First-principles data

## Al5InN6 [P2/m]
DFT (PBEsol) results
calculated widest gap near the Fermi level: 3.365 eV
calculated gap between filled and empty levels: 3.365 eV

## L12 FeNi3 [Pm-3m], (1 1 1) facet, thickness t = 6.0 Å
DFT (PBEsol) results
surface energy: 2.38 J/m²

## InAlPAs [R3m], neutral V_As (next to 3 Al and 1 In), 32-atom supercell
r2SCAN+D3(BJ)-ATM results
remark: doubtful
net spin moment of the cell: 0.926 μB

## NiAs-type SnCu, neutral H_i, 32-atom supercell
PBE+D3(BJ) results
density of states within about 0.4 eV of the Fermi level: 0.305 states/eV per atom

## MnVO4 [Cmmm], (100) surface, 9.5 Å film
DFT (PBE) results
surface energy: 0.62 J/m²

## Pb3ZrTi2O9 [P4mm]
PBEsol+U results
calculated widest gap near the Fermi level: 2.149 eV
calculated gap between filled and empty levels: 2.149 eV

## W3MoSe6Te2 [P3m1], Cl_Te (site 2 of 2), substitution level 1/8
r2SCAN+rVV10 results
remark: doubtful
net spin moment of the cell: 0.125 μB
largest spin moment on one atom: 0.024 μB

## BiNbO4 [P2/c], (0 1 0) facet, thickness t = 17.2 Å
DFT (PBE) results
mean distance to the nearest neighbour: 1.987 Å
distance between the film's outermost nuclei: 16.09 Å
shortest distance between two atoms: 1.817 Å

## Ta5NbC3 [Cm]
MACE-MPA-0 (machine-learned potential) results
volume: 13.9 Å³ per atom

## L12 LaPd3 [Pm-3m], (1 1 1) facet, thickness t = 12.2 Å
DFT (PBEsol) results
remark: doubtful: it includes the strain energy of another functional's geometry
surface energy: 1.33 J/m²

## MgGeN2 [P3m1]
PBE+D3(BJ) results
remark: doubtful: it includes the strain energy of another functional's geometry
formation energy: -0.56 eV per atom

## BaSeS3 [P21/m], (0 0 1) facet, thickness t = 6.8 Å
PBE0@PBE results
calculated band gap: 2.97 eV

## CaMgRh4O8 [F-43m]
DFT (PBE) results
remark: doubtful
mean electronic relative permittivity: 7.069

## Co3PdGeSi3 [R3], Zn_Ge, substitution level 1/4
DFT (PBEsol) results
lattice constant a: 6.360 Å
lattice constant c: 7.990 Å
mean distance from the doped site to its 13 nearest neighbours: 2.625 Å
change in volume per atom: -0.335 %

## C, F_C in a sheet, substitution level 1/32
HSE06+D3(BJ) results
remark: doubtful
work function: 4.95 eV

## Ge3Si [Imm2]
r2SCAN meta-GGA results
lattice constant a: 3.954 Å
lattice constant b: 13.05 Å
lattice constant c: 6.835 Å
density: 4.633 g/cm³
mean distance to the nearest neighbour: 2.410 Å
shortest distance between two atoms other than H: 2.386 Å

## AlN [Fm-3m], (0 0 1) facet, thickness t = 14.2 Å
r2SCAN+rVV10 results
electron affinity: 1.13 eV
expt.: AlN (wurtzite, P63mc): electron affinity 1.9 eV (298 K)

## TiCoNiSi6 [I4mm], (1 0 0) facet, thickness t = 7.2 Å
r2SCAN meta-GGA results
work function: 4.76 eV

## TiVSi4 [Amm2], (0 1 0) facet, thickness t = 7.0 Å
r2SCAN meta-GGA results
surface energy: 1.89 J/m²

## Ga2Te3 [Cc], (0 1 0) facet, thickness t = 6.4 Å
HSE06@PBE results
electron affinity: 4.21 eV

## CsCl-type MgAu, Cu_Au, substitution level 1/16
r2SCAN meta-GGA results
remark: doubtful
substitution energy: 1.07 eV

## Si3GeSn2 [Imm2], (1 0 0) facet, 8.2 Å layer with hydrogen surface passivation
r2SCAN meta-GGA results
electron affinity: 3.71 eV

## K2AgBiSb2 [P-4m2], neutral V_Ag, 24-atom supercell, referenced to the pure elements
PET-OMat-S (machine-learned potential) results
formation energy: 0.28 eV

## Mn2ZnAl [P4/mmm], (1 1 0) facet, thickness t = 3.9 Å
DFT (PBE) results
magnetic moment: 1.78 μB per atom

## ZnO, (10-10) facet, thickness t = 5.7 Å
PBE+D3(BJ) results
ionization energy: 5.84 eV
expt.: ionisation energy 7.82 eV ((10-10) face)

## CdSnTe3 [R3m]
PET-OMat-S (machine-learned potential) results
shear modulus (Hill average): 10.91 GPa
Young's modulus (Hill average): 30.16 GPa
elastic constant C11: 58.90 GPa
elastic constant C12: 34.40 GPa
elastic constant C13: 33.98 GPa
elastic constant C33: 59.78 GPa

## MoSiC2 [R3m], (11-20) facet, thickness t = 4.7 Å
DFT (PBE) results
surface energy: 1.80 J/m²

## Fe3Ni2 [Fmmm]
DFT (PBE) results
density of states within about 0.2 eV of the Fermi level: 0.940 states/eV per atom
spin polarisation near the Fermi level: -37.09 %
largest spin moment on one atom: 2.571 μB
expt.: Fe0.6Ni0.4 (alloy, Fm-3m): ordered moment 2.44 μB (polycrystal, for Fe, 298 K, disordered, neutron scattering)

## Fe2B [I4/mcm], C_B, with 25% carbon
DFT (PBEsol) results
lattice constant a: 4.948 Å
lattice constant c: 4.195 Å
mean distance from the doped site to its 10 nearest neighbours: 2.103 Å
change in volume per atom: -0.515 %

## BiSbTe3 [Cm], sheet, number of layers: 1
PBE+D3(BJ) results
cleavage energy: 0.66 J/m²

## RuIr [P-6m2], (11-20) facet, thickness t = 6.8 Å
DFT (PBE) results
density of states within about 0.2 eV of the Fermi level: 1.500 states/eV per atom

## Ti2CN [P-1], neutral V_Ti (next to 4 C and 2 N), 32-atom supercell, referenced to the pure elements
DFT (PBEsol) results
formation energy: 6.60 eV